Computed values

[MACE-MPA-0 (machine-learned potential)] Cd1 Ga1 Mn2 Ni4 (R-3m): shear modulus (Hill average) = 39.83 GPa, Young's modulus (Hill average) = 108.9 GPa, elastic constant C11 = 247.0 GPa, elastic constant C12 = 98.02 GPa, elastic constant C13 = 84.01 GPa, elastic constant C33 = 212.4 GPa
[PET-OMAD-S (machine-learned potential)] Ge7C (C2/m): shear modulus (Hill average) = 47.15 GPa, Young's modulus (Hill average) = 117.7 GPa, Poisson's ratio (Hill average) = 0.248, Vickers hardness (empirical estimate) = 7.120 GPa, longitudinal speed of sound in a polycrystal = 5.063 km/s, transverse speed of sound in a polycrystal = 2.932 km/s
[MACE-MPA-0 (machine-learned potential)] Hf1 N3 Ti2 (P-3m1): shear modulus (Hill average) = 150.0 GPa, Young's modulus (Hill average) = 376.1 GPa, elastic constant C11 = 454.3 GPa, elastic constant C12 = 150.0 GPa, elastic constant C13 = 165.8 GPa, elastic constant C33 = 422.1 GPa
[PET-OMat-S (machine-learned potential)] Al3 Ni2 Rh1 (P4/mmm): shear modulus (Hill average) = 78.03 GPa, Young's modulus (Hill average) = 202.7 GPa, elastic constant C11 = 237.3 GPa, elastic constant C12 = 124.9 GPa, elastic constant C13 = 142.9 GPa, elastic constant C33 = 212.9 GPa
[PET-OMAD-S (machine-learned potential)] Al1 N5 Sc4 (C2/m): shear modulus (Hill average) = 156.3 GPa, Young's modulus (Hill average) = 375.3 GPa, Poisson's ratio (Hill average) = 0.200, longitudinal speed of sound in a polycrystal = 9.810 km/s, transverse speed of sound in a polycrystal = 6.005 km/s, elastic Debye temperature = 898.5 K
[PET-OMat-S (machine-learned potential)] C5 Ge1 Si4 (I-4m2): shear modulus (Hill average) = 173.1 GPa, Young's modulus (Hill average) = 402.5 GPa, elastic constant C11 = 461.0 GPa, elastic constant C12 = 18.29 GPa, elastic constant C13 = 117.3 GPa, elastic constant C33 = 360.2 GPa
[GGA-PBEsol] Ba2 Hf1 O6 Zr1 (P4/mmm): shear modulus (Hill average) = 103.4 GPa, Young's modulus (Hill average) = 257.6 GPa, elastic constant C11 = 339.1 GPa, elastic constant C12 = 83.59 GPa, elastic constant C13 = 83.48 GPa
[GGA-PBEsol] L12 SnPd3 (Pm-3m): shear modulus (Hill average) = 66.54 GPa, Young's modulus (Hill average) = 177.7 GPa, elastic constant C11 = 243.9 GPa, elastic constant C12 = 147.1 GPa, elastic constant C44 = 82.31 GPa, Poisson's ratio (Hill average) = 0.335
[SevenNet-l3i5 (machine-learned potential)] TiSnS4 (Imma): shear modulus (Hill average) = 20.65 GPa, Young's modulus (Hill average) = 52.70 GPa
[MACE-MPA-0 (machine-learned potential)] vanadium(II) oxide (Pm-3m): shear modulus (Hill average) = 55.91 GPa, Young's modulus (Hill average) = 147.9 GPa, elastic constant C11 = 188.5 GPa, elastic constant C12 = 113.9 GPa, elastic constant C44 = 73.33 GPa, Poisson's ratio (Hill average) = 0.322
[MACE-MPA-0 (machine-learned potential)] Cu1 Pd1 Sn2 (P3m1): shear modulus (Hill average) = 22.98 GPa, Young's modulus (Hill average) = 63.00 GPa, elastic constant C11 = 101.7 GPa, elastic constant C12 = 79.84 GPa, elastic constant C13 = 57.30 GPa, elastic constant C33 = 140.3 GPa
[MACE-MPA-0+D3(BJ) (machine-learned potential)] Be1 Cd4 S8 Zn3 (Pm): shear modulus (Hill average) = 22.09 GPa, Young's modulus (Hill average) = 59.64 GPa
[PET-OMat-S (machine-learned potential)] Pd4GeSi3 (P21): shear modulus (Hill average) = 46.72 GPa, Young's modulus (Hill average) = 125.8 GPa, Poisson's ratio (Hill average) = 0.346, longitudinal speed of sound in a polycrystal = 5.035 km/s, transverse speed of sound in a polycrystal = 2.443 km/s, elastic Debye temperature = 328.2 K
[PET-MAD-S 1.6 (machine-learned potential)] Al1 As3 Ga1 In2 Sb1 (Amm2), 100% unlike-species pairs, Amm2 ordering: shear modulus (Hill average) = 29.53 GPa, Young's modulus (Hill average) = 75.29 GPa, highest zone-centre vibration of the computed cell = 321.0 cm⁻¹, energy relative to the Pmm2 order = 11.32 meV/atom, Poisson's ratio (Hill average) = 0.275, Vickers hardness (empirical estimate) = 4.459 GPa
[Stillinger-Weber (force field)] Hg1 Se1 Te1 Zn1 (P3m1): shear modulus (Hill average) = 20.72 GPa, Young's modulus (Hill average) = 55.03 GPa, elastic constant C11 = 78.52 GPa, elastic constant C12 = 39.65 GPa, elastic constant C13 = 38.25 GPa, elastic constant C33 = 91.97 GPa
[MACE-MPA-0 (machine-learned potential)] Hf1 O8 Ta1 Ti2 (Imm2): shear modulus (Hill average) = 82.94 GPa, Young's modulus (Hill average) = 217.6 GPa, Poisson's ratio (Hill average) = 0.311, longitudinal speed of sound in a polycrystal = 6.603 km/s, transverse speed of sound in a polycrystal = 3.455 km/s, elastic Debye temperature = 508.1 K
[PET-OMAD-S (machine-learned potential)] Pb3Si5 (R3m): shear modulus (Hill average) = 25.25 GPa, Young's modulus (Hill average) = 65.44 GPa, elastic constant C11 = 92.06 GPa, elastic constant C12 = 37.05 GPa, elastic constant C13 = 29.79 GPa, elastic constant C33 = 103.0 GPa
[MACE-MPA-0 (machine-learned potential)] Nb3 W4 (C2/m): shear modulus (Hill average) = 97.07 GPa, Young's modulus (Hill average) = 261.9 GPa
[GGA-PBE] ceria (CeO2) (Fm-3m): shear modulus (Hill average) = 70.61 GPa, Young's modulus (Hill average) = 186.7 GPa, elastic constant C11 = 331.8 GPa, elastic constant C12 = 95.81 GPa, elastic constant C44 = 49.41 GPa [experimental value: shear modulus = 82.7 GPa (cubic fluorite, ceramic, ultrasonic shear sound speed and XRD density), Young's modulus = 200 GPa (ceramic, 297 K), C11 = 403 GPa (Brillouin scattering), C12 = 105 GPa (Brillouin scattering), C44 = 60 GPa (Brillouin scattering)]
[MACE-MPA-0 (machine-learned potential)] CdZnSi2O6 (R3): shear modulus (Hill average) = 54.86 GPa, Young's modulus (Hill average) = 140.2 GPa, elastic constant C11 = 337.2 GPa, elastic constant C12 = 132.3 GPa, elastic constant C13 = 36.83 GPa, elastic constant C33 = 91.19 GPa
[PET-OMAD-S (machine-learned potential)] Al2 Ga1 In1 Sb4 (Pmm2): shear modulus (Hill average) = 24.74 GPa, Young's modulus (Hill average) = 63.35 GPa
[PET-OMat-S (machine-learned potential)] TaWC2 (P4/mmm), on the lattice of TaNbC2: shear modulus (Hill average) = 155.0 GPa, Young's modulus (Hill average) = 391.1 GPa, elastic constant C11 = 481.7 GPa, elastic constant C12 = 210.0 GPa, elastic constant C13 = 136.0 GPa, elastic constant C33 = 532.2 GPa
[GGA-PBE] TaNb2N3 (P-6m2): shear modulus (Hill average) = 222.1 GPa, Young's modulus (Hill average) = 541.6 GPa, elastic constant C11 = 587.6 GPa, elastic constant C12 = 203.7 GPa, elastic constant C13 = 135.5 GPa, elastic constant C33 = 776.0 GPa
[GGA-PBEsol] MgCdTe2 (I-42d): shear modulus (Hill average) = 12.62 GPa, Young's modulus (Hill average) = 34.16 GPa, elastic constant C11 = 48.72 GPa, elastic constant C12 = 33.51 GPa, elastic constant C13 = 33.72 GPa
[PET-OMat-S (machine-learned potential)] Co1 Fe2 Mn1 (Imm2): shear modulus (Hill average) = 130.6 GPa, Young's modulus (Hill average) = 317.4 GPa, Poisson's ratio (Hill average) = 0.216, longitudinal speed of sound in a polycrystal = 6.293 km/s, transverse speed of sound in a polycrystal = 3.789 km/s, elastic Debye temperature = 573.4 K
[GGA-PBEsol] CsBr (Pm-3m), on the lattice of CsCl: shear modulus (Hill average) = 15.55 GPa, Young's modulus (Hill average) = 39.67 GPa, elastic constant C11 = 45.89 GPa, elastic constant C12 = 21.17 GPa, elastic constant C44 = 18.14 GPa [experimental value: unstrained CsBr (CsCl type, Pm-3m): C11 = 30.7 GPa (single crystal, 298 K), C12 = 8.4 GPa (single crystal, 298 K); unstrained CsBr (Pm-3m): shear modulus = 8.8 GPa, Young's modulus = 22.4 GPa (polycrystal, 293 K, Hill average computed from single-crystal elastic constants), C44 = 7.56 GPa (single crystal, 300 K)]
[PET-OMat-S (machine-learned potential)] B1 In1 P2 (P-4m2): shear modulus (Hill average) = 47.35 GPa, Young's modulus (Hill average) = 121.4 GPa, elastic constant C11 = 152.8 GPa, elastic constant C12 = 48.79 GPa, elastic constant C13 = 65.85 GPa, elastic constant C33 = 173.3 GPa
[SevenNet-0 (machine-learned potential)] indium orthophosphate (P3121): shear modulus (Hill average) = 13.65 GPa, Young's modulus (Hill average) = 34.05 GPa, elastic constant C11 = 31.74 GPa, elastic constant C12 = 12.38 GPa, elastic constant C13 = 15.31 GPa, elastic constant C33 = 63.20 GPa
[SevenNet-0 (machine-learned potential)] L12 Pt3Fe (Pm-3m) (remark: not the ground state): shear modulus (Hill average) = 56.21 GPa, Young's modulus (Hill average) = 157.4 GPa, elastic constant C11 = 307.2 GPa, elastic constant C12 = 239.8 GPa, elastic constant C44 = 79.17 GPa, Poisson's ratio (Hill average) = 0.400
[PET-OMat-S (machine-learned potential)] Co1 Cr1 O3 (R3c) (remark: not the ground state): shear modulus (Hill average) = 116.3 GPa, Young's modulus (Hill average) = 290.7 GPa, Poisson's ratio (Hill average) = 0.249, longitudinal speed of sound in a polycrystal = 7.890 km/s, transverse speed of sound in a polycrystal = 4.559 km/s, elastic Debye temperature = 713.2 K
[PET-MAD-S 1.6+D3(BJ) (machine-learned potential)] BiSbSe3 (R3m): shear modulus (Hill average) = 20.81 GPa, Young's modulus (Hill average) = 52.43 GPa, elastic constant C11 = 75.52 GPa, elastic constant C12 = 22.32 GPa, elastic constant C13 = 23.23 GPa, elastic constant C33 = 46.94 GPa
[CHGNet 0.3.0 (machine-learned potential)] Cr1 Mg2 O8 Se1 (Amm2): shear modulus (Hill average) = 25.80 GPa, Young's modulus (Hill average) = 65.96 GPa, Poisson's ratio (Hill average) = 0.278, longitudinal speed of sound in a polycrystal = 5.000 km/s, transverse speed of sound in a polycrystal = 2.771 km/s, elastic Debye temperature = 394.2 K